First-principles data

According to r2SCAN, Be at the Si position in tetragonal dihafnium silicide in #140 (1 in 8) has an a of 6.546 Å, a c-axis length of 5.149 Å, an average distance from the dopant site to its 10 nearest neighbors of 2.718 Å and a volume change per atom of -0.396 %.
At the mTASK level, a neutral Nb vacancy (site 2 of 3) in rhombohedral TaNb<sub>5</sub>C<sub>3</sub> in #146 (36-atom cell) shows a DOS near E<sub>F</sub> (about ±0.4 eV) of 0.431 states/eV per atom.
At the PBEsol level, orthorhombic Sr<sub>3</sub>Cu<sub>3</sub>Zn<sub>8</sub> in #71 shows a DOS near E<sub>F</sub> (about ±0.4 eV) of 0.454 states/eV per atom, a VRH shear modulus G of 21.93 GPa, a Young's modulus (Voigt–Reuss–Hill average) of 55.45 GPa and a Poisson's ratio (Hill) of 0.264.
At the r2SCAN level, La substituting for Sr in SrHOI in C2/m (1 in 8) shows a net μ<sub>spin</sub> per cell of 1 μB and a maximum local spin moment of 0.291 μB.
At the HSE06 level, the (110) tetragonal Sc<sub>5</sub>Ag<sub>4</sub>In surface in #123 (7.2 Å film) shows a DOS near E<sub>F</sub> (about ±0.2 eV) of 0.749 states/eV per atom.
At the HISS level, hexagonal TiIr<sub>3</sub> in #194 shows a DOS near E<sub>F</sub> (about ±0.2 eV) of 0.551 states/eV per atom.
According to GW (G₀W₀@r²SCAN), Co at the Si position in reidite (zirconium silicate) in #88 (1 in 4) has a theoretical energy of the lowest unoccupied state relative to the highest occupied state of 2.042 eV.
At the PBEsol level, Sb at the Sn position in monoclinic CdGa<sub>2</sub>SnO<sub>6</sub> in #15 (1 in 4) shows a ΔE<sub>sub</sub> of 1.33 eV.
According to r2SCAN, rhombohedral Cu<sub>3</sub>Al<sub>2</sub> in #166 has an a of 2.705 Å, a c-axis length of 30.99 Å, a mass density of 6.205 g/cm3, a ⟨d<sub>NN</sub>⟩ of 2.535 Å and a minimum distance between any two atoms of 2.526 Å. When Cu3Al2 (δ) is measured, the density is 6.25 g/cm³.
According to PBEsol, neutral Cu at an interstitial site in monoclinic ordered MgPbS<sub>1.5</sub>Se<sub>0.5</sub> in #6 (32-atom cell, from the pure elements) has an energy of formation of 1.66 eV.
According to LDA, Sn substituting for Ga in a sheet of RhGaSe3 (1 in 4) (remark: doubtful: it includes the strain energy of another functional's geometry) has a ΔE<sub>sub</sub> of 0.56 eV.
At the r2SCAN level, the (10-10) trigonal CdGa<sub>2</sub>HfO<sub>6</sub> surface in #164 (11.9 Å film) shows a surface energy per unit area of 0.44 J/m².
According to GAM, the (101) surface of Sc4Zn in I4/mmm (6.4 Å film) has a DOS near E<sub>F</sub> (about ±0.2 eV) of 1.947 states/eV per atom.
At the PBEsol level, CaLa2ZrO6 in R-3 (remark: without LO-TO splitting) shows a highest phonon wavenumber at q = 0 (without LO–TO splitting) of 663 cm⁻¹.
According to r2SCAN, trigonal ThCu<sub>2</sub>P<sub>2</sub> in #164 has a cell volume per atom of 18.1 Å³/atom. When ThCu2P2 (P-3m1) is measured, the volume is 18.18 Å³/atom (diffraction).
At the HSE06 level, an atomically thin sheet of monoclinic ordered W<sub>0.5</sub>Mo<sub>0.5</sub>S<sub>0.5</sub>Se<sub>1.5</sub> in #11 (2 layers) shows a theoretical band gap of 1.74 eV.